DFT results

## ordered Si0.5Ge0.5 (P-4m2, no. 115)
DFT-HSE06 results
calculated smallest direct gap: 1.117 eV

## Zr2SnPtSe8 (P3m1, no. 156), (0001)-plane biaxial strain: +3%, cell clamped out of plane
BEEF-vdW results
energy relative to the unstrained cell: 17.69 meV/atom
mean in-plane stress, positive in tension: 3.247 GPa

## HfPt3S8 (P-3m1, no. 164), under biaxial strain of -3% in the (0001) plane
HSE06+D3(BJ) results
lowest optical phonon at the zone centre (negative if imaginary): 27.65 cm⁻¹

## Tl4Bi (P-3m1, no. 164)
PET-OMat-S (machine-learned potential) results
bulk modulus: 30 GPa

## ZnO2 (Pa-3, no. 205), (110)-plane biaxial strain: +1%, cell clamped out of plane
DFT-PBEsol results
lowest optical phonon at the zone centre (negative if imaginary): 125.5 cm⁻¹
mean electronic relative permittivity: 4.253
long-wavelength refractive index (mean over directions): 2.062

## NaMgAuF6 (P312, no. 149)
SevenNet-l3i5 (machine-learned potential) results
formation energy: -2.25 eV per atom

## Ag2Zn2AlGaS6 (P1, no. 1)
PET-MAD-S 1.6 (machine-learned potential) results
volume: 20.8 Å³ per atom

## Ga2Al2PAs3 (Fmm2, no. 42), under biaxial strain of -0.75% in the (001) plane
DFT-r2SCAN results
longest distance from P to its first shell of neighbours: 2.376 Å
strain normal to the (001) plane: 0.678 %

## WNb3C4 (P-6m2, no. 187)
DFT-HSE06 results
calculated band gap: 0.00 eV

## Sc2LuAlO6 (R-3)
DFT-PBEsol results
mean electron effective mass: 1.76 electron masses

## Ti3ZnAl2 (P4/mmm)
DFT-PBEsol results
density of states within about 0.2 eV of the Fermi level: 0.867 states/eV per atom
shear modulus (Hill average): 67.18 GPa
Young's modulus (Hill average): 170.0 GPa
elastic constant C11: 185.2 GPa
elastic constant C12: 82.49 GPa
elastic constant C13: 94.61 GPa

## TeS (P63mc, no. 186)
SCAN+rVV10 results
density of states within about 0.2 eV of the Fermi level: 0.358 states/eV per atom
mean Fermi velocity: 2.736 10⁵ m/s
energy relative to the P1 structure: 442.9 meV/atom

## VMn2Ga (I4/mmm)
DFT-PBEsol results
remark: doubtful
density of states within about 0.4 eV of the Fermi level: 0.699 states/eV per atom
spin polarisation near the Fermi level: -71.98 %
largest spin moment on one atom: 1.315 μB
measured: VMn2Ga (Fm-3m): ordered moment = -1.28 μB (for Mn, 295 K, neutron diffraction at room temperature)

## Y2In2S (R-3m, no. 166), under biaxial strain of +2% in the (0001) plane
DFT-r2SCAN results
lattice constant a: 3.815 Å
lattice constant c: 32.43 Å
density: 5.356 g/cm³
mean distance to the nearest neighbour: 2.755 Å
shortest distance from Y to its first shell of neighbours: 2.720 Å
longest distance from Y to its first shell of neighbours: 2.720 Å

## V2Pt3Zn (P4/mmm, no. 123), uniaxial [001] strain of +1.5%, laterally clamped
SevenNet-l3i5 (machine-learned potential) results
energy relative to the unstrained cell: 2.265 meV/atom
uniaxial stress, positive in tension: 3.189 GPa

## IrCuZnGa (I-4m2, no. 119)
DFT-PBEsol results
lowest optical phonon at the zone centre (negative if imaginary): 90.96 cm⁻¹

## Ba2CrTaO6 (Fm-3m, no. 225)
DFT-HSE06 results
remark: not the ground state
volume: 13.0 Å³ per atom

## TlGaCl2F4 (C2/m, no. 12)
DFT-r2SCAN results
static dielectric constant: 11.0

## ordered Mo2Si0.25Ge0.75 (P422, no. 89)
DFT-HSE06 results
lowest optical phonon at the zone centre (negative if imaginary): 100.0 cm⁻¹

## Y3PtZn3Si2 (P-62m, no. 189)
DFT-PBEsol results
volume: 18.6 Å³ per atom

## In3Al2GaSb6 (P31m)
PBEsol+D3 results
remark: doubtful: it includes the strain energy of another functional's geometry
energy of mixing from InGaSb2 and InAlSb2 in the P3m1 structure: 1.503 meV/atom

## Ca2IrZn6 (P-3m1, no. 164)
SevenNet-l3i5 (machine-learned potential) results
remark: without LO-TO splitting
highest zone-center phonon frequency: 189 cm⁻¹

## KAlSeTe (I212121, no. 24), uniaxial [010] strain of +3.6%, laterally clamped
DFT-r2SCAN results
static dielectric constant: 9.7

## ScAu2Al (Fm-3m)
SCAN results
formation energy: -0.94 eV per atom